First-principles data

| formula | space group | system | functional | remark | result | expt. |
|---|---|---|---|---|---|---|
| orthorhombic TaMoTe4 | Pmn2_1 | 2D slab, 2 layers | r2SCAN+D3(BJ) | doubtful | WF 5.04 eV | - |
| tetragonal Y2Ni4Ga3Si | P-4m2 | neutral Ni vacancy (V(Ni)) (site 2 of 3), 30-atom cell | DFT (PBEsol) | - | DOS near EF (about ±0.4 eV) 0.599 states/eV per atom | - |
| orthorhombic RbAgO2 | Cmcm | (100) slab, 7.0 Å film | DFT (r2SCAN) | - | E_vac − E_CBM 3.44 eV | - |
| AuSnSb2 | Cmmm | - | WC | - | calculated band gap Eg 0.00 eV | - |
| tetragonal Fr2MoOCl5 | I4mm | - | DFT (PBEsol) | - | net magnetization 0.11 μ_B/atom | - |
| YPt2Cu | I4/mmm | (100) surface, 10.2 Å film | hybrid DFT (HSE06) | doubtful | DOS near EF (about ±0.2 eV) 0.336 states/eV per atom | - |
| trigonal YAlSi2 | P-3m1 | (10-11) slab, 16.9 Å film | DFT (PBEsol) | - | DOS near EF (about ±0.2 eV) 0.364 states/eV per atom | - |
| tetragonal VN (vanadium nitride) | I4_1md | - | SevenNet-0 (machine-learned potential) | - | average volume per atom 8.6 Å³/atom | VN (Fm-3m): volume 8.79 Å³/atom (diffraction) |
| Zr4Se3Te5 | Pm | - | r2SCAN+D3(BJ) | - | heat of formation -1.25 eV per atom | - |
| hexagonal Hf6AgSb2 | P-62m | (10-10) slab, 20.0 Å film | HSE12s | - | DOS near EF (about ±0.2 eV) 0.621 states/eV per atom | - |
| triclinic NaFeSO4F | P-1 | substitutional N on the O site (N(O)) (site 4 of 4), 1 in 16 | hybrid DFT (HSE06) | doubtful: it includes the strain energy of another functional's geometry | ΔE_sub 3.99 eV | - |
| rhombohedral Sc4AgCu2Al | R-3m | neutral Cu on the Ag site (Cu(Ag)), 32-atom cell | r2SCAN+SOC | - | DOS near EF (about ±0.4 eV) 0.721 states/eV per atom | - |
| cubic HfGa7 | Fm-3m | substitutional Si on the Ga site (Si(Ga)) (next to 12 Ga), 1 in 28 | DFT (LDA) | - | DOS near EF (about ±0.4 eV) 0.468 states/eV per atom | - |
| orthorhombic Ca2CdAsBi | Cmc2_1 | (100) slab, 8.9 Å film | DFT (PBEsol) | - | E_vac − E_CBM 3.50 eV | - |
| monoclinic BiIn3Te6 | P2_1/m | 2D slab, 1 layer | r2SCAN+D3(BJ) | - | ionization potential 4.58 eV | - |
| monoclinic Y2ZnSn | P2_1/m | (010) slab, 8.4 Å film | DFT (r2SCAN) | - | average distance from each atom to its closest neighbor 2.851 Å; height difference between the highest and lowest nuclei in the film 6.493 Å; minimum interatomic distance 2.703 Å | - |